Within MACE-MPA-0+D3(BJ) (machine-learned potential), CO2 (carbon dioxide) (Pa-3, cubic) (remark: without LO-TO splitting) is found to have a top optical phonon of 2335 cm⁻¹. In the lab, CO2 (alpha-CO2 (cubic), Pa-3) shows a highest zone-centre phonon of 2344 cm⁻¹ (film, 65 K, infrared transmission spectroscopy).